monoclinic Ag$_2$Te$_3$Mo$_3$O$_{16}$ (C2), neutral tellurium interstitial, 24 atoms/cell by LDA+U (remark: doubtful: a missing or small moment may come from starting with too little spin, or none) => total spin magnetic moment of the cell 0.000 μ_B, maximum site-projected spin moment 0.000 μ_B
TiAs2-type hafnium diantimonide by HSE06 => calculated bandgap 0.00 eV
hexagonal FeIrGa (P$\bar{6}$2m) by PBEsol => density of states within about 0.4 eV of the Fermi energy 0.653 states/eV per atom, spin polarization near E$_F$ -27.44 %, maximum site-projected spin moment 2.757 μ_B
LaZr2CrN4 (P21/m), O substituting for N (next to 1 Cr), 1 in 16 by PBEsol => density of states within about 0.4 eV of the Fermi energy 0.475 states/eV per atom
Pb2TiSnO6 (I4mm) by LDA => formation energy -2.06 eV per atom
monoclinic ZrNbTe$_4$ (C2/m) by r2SCAN (remark: doubtful: it includes the strain energy of another functional's geometry) => formation energy -0.75 eV per atom
tetragonal La$_3$CuN$_3$ (P4/mmm), neutral vacancy on the nitrogen sublattice (next to 1 Cu), vs. pure elements, 28 atoms/cell by PBEsol => E$_{form}$ 2.80 eV
CuAsSe$_2$, (100) thin film, thickness ≈ 8 Å, indices referred to the ordered cell, P substituted for the outermost As by PBEsol => E$_{vac}$ − E$_{CBM}$ 4.72 eV
tetragonal MoPd$_7$ (I4/mmm) by SevenNet-l3i5 (machine-learned potential) => single-crystal elastic constant C44 75.85 GPa, Poisson's ratio (Hill) 0.356, aggregate compressional wave velocity V$_P$ 4.575 km/s, polycrystalline shear wave velocity 2.163 km/s, Debye temperature from elastic wave velocities 291.1 K
monoclinic LaPd$_5$Ag$_2$ (C2/m), platinum at the palladium position (next to 4 Ag, 2 La and 6 Pd), 1-in-20 replacement by HSE06 => density of states within about 0.4 eV of the Fermi energy 0.184 states/eV per atom
(110)-oriented tetragonal ordered Mg$_{0.8}$Zn$_{0.2}$Rh surface (P4/mmm), 6.5-Å-thick slab by PBEsol (remark: doubtful) => density of states within about 0.2 eV of the Fermi energy 1.102 states/eV per atom
(100)-oriented tetragonal LaGa$_3$Al surface (I4mm), 6.7-Å-thick slab by r2SCAN => mean NN distance 2.728 Å, separation of the film's two opposite outermost atomic planes 4.787 Å, minimum nearest-neighbour distance 2.517 Å
orthorhombic Cu$_2$ZnPbTe$_4$ (Fmm2) by r2SCAN => density of states within about 0.4 eV of the Fermi energy 0.334 states/eV per atom
(0001)-oriented rhombohedral AgCu$_8$ surface (R$\bar{3}$), 12.5-Å-thick slab by BLYP (remark: doubtful) => density of states within about 0.2 eV of the Fermi energy 0.331 states/eV per atom
MnIrPtGa (I-4m2), Co substituting for Ir, 1 in 8 by PBEsol => density of states within about 0.4 eV of the Fermi energy 0.359 states/eV per atom, total spin magnetic moment of the cell 0.000 μ_B, maximum site-projected spin moment 3.451 μ_B
hexagonal Ti$_4$SnN$_2$O (P$\bar{6}$m2), neutral nitrogen interstitial, vs. pure elements, 32 atoms/cell by HSE06 (remark: doubtful: it includes the strain energy of another functional's geometry) => E$_{form}$ 1.17 eV
Y3NiIn5 (P-62m), (10-10) surface, 19.1 Å film by PBEsol => density of states within about 0.2 eV of the Fermi energy 0.500 states/eV per atom
(100)-oriented tetragonal Rb$_2$MgCl$_2$I$_2$ surface (I4/mmm), 5.1-Å-thick slab by r2SCAN => E$_{vac}$ − E$_{CBM}$ 1.66 eV
monoclinic ordered Hf$_{0.4}$Zr$_{0.6}$C (C2/m) by v2-sregTM => density of states within about 0.4 eV of the Fermi energy 0.147 states/eV per atom
(110)-oriented tetragonal Ag$_4$Cu surface (P4/mmm), 6.1-Å-thick slab by LDA (remark: doubtful: it includes the strain energy of another functional's geometry) => specific surface energy 1.35 J m⁻²
Ag3CuF8 (R-3m) by HISS => calculated largest E$_g$ near the Fermi energy 1.521 eV, calculated ε(lowest unoccupied) − ε(highest occupied) 0.021 eV, maximum site-projected spin moment 1.315 μ_B
tetragonal Mn$_2$AlSi (P4/mmm), gallium at the silicon position, 1-in-8 replacement by r2SCAN (remark: doubtful: it includes the strain energy of another functional's geometry) => substitution energy 0.61 eV
(101)-oriented tetragonal In$_2$AlTe$_4$ surface (I$\bar{4}$2m), 5.7-Å-thick slab by PBEsol => E$_{vac}$ − E$_F$ 3.88 eV
trigonal Sr$_5$Ta$_3$SbO$_{15}$ (P3m1) by r2SCAN => atomic volume 13.4 Å^3/atom
alpha-GeTe (R3m), Pb substituting for Ge, 1 in 27 by MACE-MPA-0 (machine-learned potential) => substitution energy -0.33 eV
Hf8Al3GaS2 (P1) by PBEsol (remark: doubtful: it relaxed to a cell whose proportions differ from the given one's by over 8%) => density of states within about 0.4 eV of the Fermi energy 0.615 states/eV per atom, energy relative to the composition-weighted average of Hf$_4$Ga$_2$S and Hf$_4$Al$_2$S in their C2/m forms 5.883 meV/atom
monoclinic Ga$_2$Si$_2$O$_7$ (C2/m) by MACE-MPA-0 (machine-learned potential) => formation energy -2.47 eV per atom
Cu2ZnSiSSe3 (P1), neutral Cu-on-Se antisite (site 2 of 2), 40-atom cell by r2SCAN-L => calculated largest E$_g$ near the Fermi energy 0.583 eV, calculated ε(lowest unoccupied) − ε(highest occupied) 0.000 eV
orthorhombic Mn$_5$Co$_3$ (Cmmm), neutral vacancy on the cobalt sublattice (next to 4 Co and 8 Mn), 32-atom simulation cell, Co-rich chemical potentials by MACE-MPA-0 (machine-learned potential) => E$_{form}$ 1.70 eV
rhombohedral BaNi$_2$P$_2$O$_8$ (R$\bar{3}$) by PBEsol => atomic volume 11.8 Å^3/atom; vs measured: volume 11.91 Å³/atom (diffraction)
orthorhombic YLu$_2$TaO$_7$ (Cmcm), hafnium at the lutetium position, 1-in-8 replacement by GAM => total spin magnetic moment of the cell 1 μ_B, maximum site-projected spin moment 0.274 μ_B
BaFe2Al9 (P6/mmm), neutral C interstitial, 24-atom cell by HSE06 => density of states within about 0.4 eV of the Fermi energy 0.248 states/eV per atom